Calculated properties

## ordered Ge0.5Sn0.5C (space group R3m, no. 160), uniaxially strained by +0.8% along [0001]
GGA-PBE results
theoretical energy band gap: 0.00 eV

## cadmium mercury zinc sulfide (CdHgZn2S4) (space group P3m1, no. 156), +2% biaxial strain parallel to (0001)
HSE06@PBE results
theoretical energy band gap: 1.66 eV

## GaAlO3 (space group R3c), +1% uniaxial strain along [1-100]
HSE results
theoretical energy band gap: 5.72 eV
measured: GaAlO3 (alloy, R-3c): band gap 6.45 eV (film, XPS energy-loss onset)

## ordered TiSi0.5Ge0.5 (space group C2/m, no. 12), -1.2% biaxial strain parallel to (001)
r2SCAN+rVV10 results
theoretical energy band gap: 0.00 eV

## ideal beta-cristobalite SiO2, uniaxially strained by +2.4% along [001]
B3LYP results
theoretical energy band gap: 7.29 eV
measured: unstrained SiO2 (quartz, P3121): band gap 9.0 eV (approximate)

## zirconium platinum sulfide (ZrPtS4) (space group P2/m, no. 10), [010] axis strained by +3%, remaining dimensions unchanged
HSE03 results
theoretical energy band gap: 1.01 eV

## GeSiN2O (space group Cc, no. 9), +0.5% biaxial strain parallel to (001)
HSE06@PBE results
theoretical energy band gap: 5.34 eV

## MoTa2NbC4 (space group Pmm2), at 5 GPa
rev-vdW-DF2 results
theoretical energy band gap: 0.00 eV

## LaScO3 (space group C2/m), -1.5% biaxial strain in the (100) plane
PW91 results
theoretical energy band gap: 3.08 eV
measured: unstrained LaScO3 (Pnma): band gap 6.0 eV (onset of optical conductivity)

## gallium lutetium oxide (GaLuO3) (space group R3, no. 146)
optB88-vdW results
theoretical energy band gap: 2.81 eV

## ordered Hf0.5Zr0.5S2, nanosheet, under an in-plane biaxial strain of +1.5%
HSE results
theoretical energy band gap: 2.12 eV

## matlockite-type BaFCl (space group P4/nmm), +2.4% biaxial strain in the (001) plane, other dimensions held
HSE06@PBE results
theoretical energy band gap: 6.93 eV

## niobium molybdenum arsenide (NbMoAs2) (space group Pmm2, no. 25)
GGA-PBE results
theoretical energy band gap: 0.00 eV

## Ba3SeTe2 (space group P-6m2, no. 187), cell parameters taken from Pb3SeTe2
LDA results
theoretical energy band gap: 1.30 eV

## Ag-Au-Bi compound AgAu2Bi (space group F-43m, no. 216)
GGA-PBE results
theoretical energy band gap: 0.00 eV

## scandium indium gallium nitride (Sc2InGaN4) (space group Pmmm, no. 47)
LDA results
theoretical energy band gap: 0.16 eV

## niobium tungsten sulfide (NbWS4) (space group Cm, no. 8), +3.6% shear, axes [001] and [010]
GFN1-xTB (tight binding) results
theoretical energy band gap: 0.00 eV

## Mo-Co-Al compound MoCoAl10 (space group R-3, no. 148), +0.8% biaxial strain parallel to (0001)
WC results
theoretical energy band gap: 0.00 eV

## Li4AsH (space group I41/a), -0.75% uniaxial strain along [001]
PW91 results
theoretical energy band gap: 0.97 eV

## ordered Zr0.75Hf0.25O2 (space group P-4m2, no. 115), +0.75% biaxial strain parallel to (001)
HSE06@PBE results
theoretical energy band gap: 6.03 eV

## KSbS2 (space group R-3m), on the lattice of KYS2
WC results
theoretical energy band gap: 0.88 eV
measured: unstrained KSbS2 (C2/c): band gap 1.67 eV (polycrystal, 300 K, database entry flagged as not calculated)

## cubic KCdF3
GGA-PBEsol results
theoretical energy band gap: 2.93 eV

## ordered ZnSe0.5S0.5 (space group P3m1, no. 156), uniaxially strained by +1% along [11-20]
GGA-PBEsol results
theoretical energy band gap: 1.40 eV

## Li-Rh-Pt-Ga compound Li2RhPtGa4 (space group R-3m, no. 166), -1% biaxial strain parallel to (0001)
GGA-PBE results
theoretical energy band gap: 0.00 eV

## molybdenum hafnium phosphide (MoHfP2) (space group P-3m1, no. 164), uniaxially strained by +3.6% along [11-20]
LDA results
theoretical energy band gap: 0.00 eV

## niobium molybdenum telluride (NbMoTe4) (space group P2_1/m, no. 11)
GGA-PBE results
theoretical energy band gap: 0.00 eV

## AlB3N4 (space group C2/m, no. 12), +1% biaxial strain parallel to (001)
rVV10 results
theoretical energy band gap: 2.82 eV

## strontium hafnium zirconium oxide (Sr2HfZrO6) (space group P4/mmm, no. 123)
r2SCAN+rVV10 results
theoretical energy band gap: 4.03 eV

## indium selenide (InSe) (space group I4/mcm, no. 140)
HSE results
theoretical energy band gap: 0.30 eV
measured: InSe (layered bulk crystal, polytype not specified, R3m): band gap 1.35 eV (optical transmission)

## Ge5Si7 (space group Cm, no. 8), -1% biaxial strain parallel to (001)
HSE06@PBE results
theoretical energy band gap: 1.01 eV

## niobium oxide (Nb2O5) (space group Pbam, no. 55)
LDA results
theoretical energy band gap: 2.55 eV
measured: Nb2O5 (phase not stated): band gap 3.4 eV (approximate)

## sodium niobium oxide (NaNbO2) (space group P6_3/mmc, no. 194)
HSE06@PBE results
theoretical energy band gap: 2.15 eV